DFT results

Task: estimate the r2SCAN+rVV10 result for Ag2HgI4 in P-42m.
Answer: volume 36.6 Å³ per atom
Measurements on Ag2HgI4 (P-42m) find a volume of 36.41 Å³/atom (diffraction).

Q: What does DFT-PBEsol give for SbSi2TeTi2 in P4mm?
A: The phonon-limited resistivity at 300 K is 23.4 μΩ cm.